Calculated properties

Crystal & Symmetry & System & expt. & Method & Result \\
\hline
CsNiRhCl6 & P-31m & - & - & DFT-PBEsol & largest spin moment on one atom 1.222 μB \\
RbCrSe2 & R-3m & spins parallel & - & DFT (LDA) & largest spin moment on one atom 2.861 μB \\
rhombohedral perovskite CrLaO3 & - & biaxially strained by +3% in the (10-10) plane & unstrained CrLaO3 (Pnma): ordered moment 2.8 μB (for Cr, give or take 0.2) & DFT-PBEsol & largest spin moment on one atom 2.562 μB; energy relative to the unstrained cell 10.39 meV/atom; mean in-plane stress, positive in tension 6.770 GPa \\
rhombohedral VFeSc2O6 & R3, No. 146 & - & - & DFT (r2SCAN) & largest spin moment on one atom 3.809 μB \\